DFT results

Task: estimate the r²SCAN+rVV10 result for Mn5AsTe8 (space group P3m1).
Answer: calculated band gap 0.41 eV

Measurements on FePO4 (Pnma) find an ordered moment of 4.15 μB (for Fe, at 2 K, by neutron diffraction, on a powder).
Task: estimate the DFT-PBE result for FePO4 (space group Cc).
Answer: largest atomic moment 3.60 μB, magnetisation 0.00 T and lead of parallel spins over the best other order -48 meV per magnetic atom

Task: estimate the DFT-r2SCAN result for BaSrMo2O6 (space group P4/mmm).
Answer: density 6.55 g/cm³, energy above competing phases -1 meV/atom, cohesive energy 5.85 eV/atom and states at Fermi level 0.30 per eV per atom

Q: What does DFT-HSE06 give for Ca2SeI2 (space group P-3m1)?
A: The calculated band gap is 3.70 eV.

Q: What does DFT-r2SCAN give for CsAuO2 (space group Immm)?
A: The electronic permittivity by r2SCAN is 3.36.

Q: What does HSE06+D3 give for NOCl (space group Cm)?
A: The net magnetic moment is 0.00 μB/atom.

Task: estimate the r²SCAN+rVV10 result for K2ZrAs2Se6 (space group P-3).
Answer: density 4.18 g/cm³, energy above competing phases -9 meV/atom and cohesive energy 3.70 eV/atom

As measured, Ba2ZnS3 (Pnma) has a volume of 26.74 Å³/atom (diffraction).
Task: estimate the DFT-r2SCAN result for Ba2ZnS3 (space group C2/m).
Answer: volume 27.6 Å³/atom

Task: estimate the r²SCAN+U result for Ba2CoPtO6 (space group Amm2).
Answer: volume 13.8 Å³/atom

Task: estimate the DFT-r2SCAN result for NaV3Se6 (space group Cm) (remark: the magnetic order is undecided).
Answer: largest atomic moment 1.51 μB, magnetisation 0.20 T, size of the spin polarisation at Fermi level 77 % and lead of parallel spins over the best other order 1 meV per magnetic atom

Q: What does DFT-r2SCAN give for Y3RuAl3Si2 (space group P-62m)?
A: The net magnetic moment is 0.00 μB/atom.

Task: estimate the r²SCAN+rVV10 result for ZrSe2I2 (space group C2/m).
Answer: density 5.12 g/cm³, energy above competing phases -8 meV/atom and cohesive energy 3.89 eV/atom